First-principles data

According to GGA-PBEsol, wurtzite MgTe in P63mc ((0001) plane strained biaxially by +2.4%) has an average volume per atom of 34.2 Å³ per atom. In experiments on unstrained MgTe (P63mc), the volume is 33.00 Å³/atom (diffraction). According to MACE-MPA-0 (machine-learned potential), GaAlO3 in R-3 (-1.5% biaxial strain in the (0001) plane) has an average volume per atom of 9.2 Å³ per atom. At the GGA-PBEsol level, Mg4SSe2Te in P3m1 shows a density of 3.210 g/cc, an average nearest-neighbour interatomic distance of 2.561 angstrom, an a of 4.254 angstrom, a unit-cell edge length c of 27.39 angstrom and an average distance from the Mg site to its 4 nearest neighbors of 2.598 angstrom. At the r²SCAN level, Ta3NbO10 in Pmm2 (+4.5% uniaxial strain along [001], other dimensions held) shows a computed minimum direct band gap of 2.749 eV. At the SevenNet-l3i5 (machine-learned potential) level, C36 Co2Ti (+2% uniaxial deformation along [0001]) shows an average volume per atom of 12.4 Å³ per atom. In experiments on unstrained Co2Ti (Fd-3m), the volume is 12.55 Å³/atom (diffraction). At the GGA-PBE level, hexagonal ZnSe shows a computed minimum direct band gap of 1.176 eV. Experimentally, ZnSe (P63mc) has a band gap of 2.8 eV (wurtzite, 0 K, direct). According to GGA-PBE, BiCuRhLi in F-43m has a computed VBM–CBM gap of 0.00 eV. According to GGA-PBE, CsO in Immm (+1% uniaxial strain along [001]) has an average volume per atom of 28.7 Å³ per atom. Experimentally, unstrained CsO (Immm) has a volume of 26.11 Å³/atom (diffraction). According to MACE-MPA-0 (machine-learned potential), Co7Zr4Ge6 in Im-3m has an average volume per atom of 14.6 Å³ per atom. At the GGA-PBE level, Ni4GeSi3 in Pm (+1% uniaxial deformation along [100]) shows an average volume per atom of 12.7 Å³ per atom. At the PET-OMat-S (machine-learned potential) level, RuCo3Si8 in Cmmm shows an E_f of -0.39 eV per atom. According to LDA, NbMoSe3S in P3m1 (+3% biaxial strain in the (0001) plane) (remark: doubtful: it includes the strain energy of another functional's geometry) has an energy difference ΔE with respect to the unstrained lattice of 38.68 meV per atom.